orthorhombic MoWGe2Si2 (Amm2)
functional: PET-OMAD-S (machine-learned potential)
Voigt–Reuss–Hill shear modulus: 148.0 GPa
polycrystalline Young's modulus (Hill): 353.9 GPa
Poisson's ratio ν_H in the Hill approximation: 0.196
polycrystalline P-wave velocity: 6.431 km s⁻¹
isotropic aggregate V_S: 3.955 km s⁻¹
Debye temperature from elastic constants: 538.1 K

cubic IrVSi (F-43m)
functional: PET-OMat-S (machine-learned potential)
Voigt–Reuss–Hill shear modulus: 72.96 GPa
polycrystalline Young's modulus (Hill): 192.4 GPa
C11: 244.2 GPa
C12: 142.6 GPa
C44: 92.96 GPa
Poisson's ratio ν_H in the Hill approximation: 0.318

tetragonal NbZrPb2O6 (P4mm)
functional: MACE-MPA-0 (machine-learned potential)
Voigt–Reuss–Hill shear modulus: 22.68 GPa
polycrystalline Young's modulus (Hill): 63.54 GPa
C11: 172.2 GPa
C12: 93.00 GPa
C13: 78.58 GPa
C33: 131.7 GPa

InSe (Pnnm), on the lattice of InS
functional: GGA-PBE
Voigt–Reuss–Hill shear modulus: 18.36 GPa
polycrystalline Young's modulus (Hill): 46.80 GPa
Poisson's ratio ν_H in the Hill approximation: 0.275
polycrystalline P-wave velocity: 3.095 km s⁻¹
isotropic aggregate V_S: 1.725 km s⁻¹

rhombohedral SnCSi6 (R3m)
functional: PET-OMAD-S (machine-learned potential)
Voigt–Reuss–Hill shear modulus: 50.62 GPa
polycrystalline Young's modulus (Hill): 128.9 GPa
C11: 177.4 GPa
C12: 66.20 GPa
C13: 51.50 GPa
C33: 164.2 GPa

tetragonal CoIrNb2 (P4/mmm)
functional: MACE-MPA-0 (machine-learned potential)
Voigt–Reuss–Hill shear modulus: 68.38 GPa
polycrystalline Young's modulus (Hill): 186.3 GPa
C11: 340.9 GPa
C12: 156.0 GPa
C13: 174.1 GPa
C33: 335.2 GPa

tetragonal Cu3Co3FeMo (P-4m2)
functional: MACE-MPA-0 (machine-learned potential)
Voigt–Reuss–Hill shear modulus: 77.95 GPa
polycrystalline Young's modulus (Hill): 202.9 GPa
C11: 236.1 GPa
C12: 140.5 GPa
C13: 137.5 GPa
C33: 231.2 GPa

tetragonal InSc3N4 (P4/mmm)
functional: GGA-PBEsol
Voigt–Reuss–Hill shear modulus: 139.2 GPa
polycrystalline Young's modulus (Hill): 339.9 GPa
C11: 410.2 GPa
C12: 88.49 GPa
C13: 118.8 GPa

zinc-blende InP (F-43m)
functional: PW91
Voigt–Reuss–Hill shear modulus: 31.76 GPa
polycrystalline Young's modulus (Hill): 81.08 GPa
C11: 88.21 GPa
C12: 46.48 GPa
C44: 42.10 GPa
observed: shear modulus = 34.3 GPa (isotropic average of measured elastic constants), Young's modulus = 89 GPa, C11 = 101 GPa, C12 = 57.6 GPa (cubic ZnS structure), C44 = 46 GPa

monoclinic ZrGe2SiS8 (C2/m)
functional: SevenNet-0 (machine-learned potential)
remark: doubtful: it relaxed to a cell whose proportions differ from the given one's by over 8%
Voigt–Reuss–Hill shear modulus: 22.48 GPa
polycrystalline Young's modulus (Hill): 59.30 GPa

trigonal Hg4Se3Te (P3m1)
functional: Stillinger-Weber (force field)
Voigt–Reuss–Hill shear modulus: 16.83 GPa
polycrystalline Young's modulus (Hill): 45.21 GPa
C11: 70.48 GPa
C12: 37.69 GPa
C13: 34.94 GPa
C33: 76.87 GPa

Fe2PdPtNi4 (Pmm2)
functional: EAM (force field)
Voigt–Reuss–Hill shear modulus: 53.90 GPa
polycrystalline Young's modulus (Hill): 146.1 GPa
Poisson's ratio ν_H in the Hill approximation: 0.355
polycrystalline P-wave velocity: 4.607 km s⁻¹
isotropic aggregate V_S: 2.184 km s⁻¹
Debye temperature from elastic constants: 320.4 K

monoclinic NiMgO2 (C2/m)
functional: PET-OMat-S (machine-learned potential)
Voigt–Reuss–Hill shear modulus: 98.28 GPa
polycrystalline Young's modulus (Hill): 245.5 GPa

Mn2Ni4ZnGe (C2/m)
functional: MACE-MPA-0 (machine-learned potential)
Voigt–Reuss–Hill shear modulus: 57.02 GPa
polycrystalline Young's modulus (Hill): 153.1 GPa
Poisson's ratio ν_H in the Hill approximation: 0.343
polycrystalline P-wave velocity: 5.373 km s⁻¹
isotropic aggregate V_S: 2.628 km s⁻¹
Debye temperature from elastic constants: 382.4 K

Mg4As2O9 (P-3), P-3 order with 67% unlike pairs
functional: MACE-MPA-0 (machine-learned potential)
Voigt–Reuss–Hill shear modulus: 50.63 GPa
polycrystalline Young's modulus (Hill): 135.6 GPa
relative energy vs. the P-3c1 ordering with 50% heteroatomic pairs: 79.61 meV/atom

orthorhombic InSc2YN4 (Pmmm)
functional: MACE-MPA-0 (machine-learned potential)
Voigt–Reuss–Hill shear modulus: 121.0 GPa
polycrystalline Young's modulus (Hill): 296.3 GPa